Simulation summary

| crystal | symmetry | system | expt. | method | remark | result |
|---|---|---|---|---|---|---|
| SiGe | P6_3mc | P63mc starting geometry | - | PET-MAD-S 1.6 (machine-learned potential) | - | stiffness matrix element C44 41.69 GPa |
| Pd2LaGe2 | I4/mmm | +1% uniaxial deformation along [100] | unstrained Pd2LaGe2 (CeAl2Ga2 type, I4/mmm): a = 4.338, c = 10.063 Å | r2SCAN | - | c 10.08 Å; mass density 8.444 g/cm^3; mean nearest-neighbour distance 2.684 Å; minimum first-shell coordination distance d_min of La 3.331 Å; maximum distance from La to its first-shell neighbors 3.361 Å; ⟨ε⊥⟩ -0.291 % |
| CdCl2-type NiI2 | - | - | - | rev-vdW-DF2 | not the ground state | minimum optical phonon frequency ω_min at the Γ point (imaginary modes negative) 72.63 cm⁻¹ |
| Sc2AgNaTe2Se2 | P4/mmm | - | - | PBEsol | - | volume per atom 23.1 Å^3/atom |
| Sn2SiGeSe8 | - | 2D sheet, strained +2.4% along both in-plane axes | - | HSE06 | - | computed bandgap 0.79 eV |
| RuTiSr2O6 | P4/mmm | at 6 GPa | - | PBEsol | - | DOS near EF (about ±0.2 eV) 0.353 states/eV per atom |
| NbN | P6_3mc | - | NbN (hexagonal epsilon-NbN, P63/mmc): bulk modulus = 373.3 GPa (ceramic, 300 K, ultrasonic interferometry) | LDA | - | bulk modulus B0 255 GPa |
| wurtzite ZnSe | - | - | ZnSe (zinc blende, F-43m): highest zone-centre phonon = 205 cm⁻¹ (powder, 300 K, Raman scattering) | PBE | without LO-TO splitting | highest Γ-point phonon frequency 202 cm⁻¹ |
| NiPtCoFe3 | P3m1 | biaxial ε∥ = -2.25%, (0001) plane | - | LDA | - | maximum site-projected spin moment 2.292 μ_B; energy difference ΔE with respect to the unstrained lattice 16.16 meV atom⁻¹; average in-plane stress (tensile positive) -10.63 GPa |
| HgCdSTe | P3m1 | biaxial ε∥ = -1%, (0001) plane | - | PBEsol | - | lattice constant a 4.329 Å; c 7.231 Å; mass density 6.688 g/cm^3; mean nearest-neighbour distance 2.598 Å; minimum first-shell coordination distance d_min of Te 2.755 Å; maximum distance from Te to its first-shell neighbors 2.803 Å |
| AlGaNP | Pmm2 | - | - | PW91 | doubtful | DOS near EF (about ±0.2 eV) 0.034 states/eV per atom |
| NiPdSi4 | R-3m | at 2.5 GPa | - | PBE | - | volume per atom 14.8 Å^3/atom |
| Na3K2I5 | I4/mmm | - | - | PET-MAD-S 1.6 (machine-learned potential) | - | stiffness matrix element C44 6.28 GPa; ν (Hill average) 0.256; longitudinal wave velocity of the polycrystalline aggregate 2.800 km s⁻¹; polycrystalline shear wave velocity 1.604 km s⁻¹; Debye temperature from elastic constants 158.1 K |
| Zn9Co2K | P6/mmm | - | - | PBEsol | - | volume per atom 17.0 Å^3/atom |
| TiHfN2 | P-6m2 | - | - | vdW-DF-cx | doubtful: it includes the strain energy of another functional's geometry | formation enthalpy -2.08 eV per atom |
| Sc4Te3 | R-3m | - | - | PBEsol | - | formation enthalpy -0.93 eV per atom |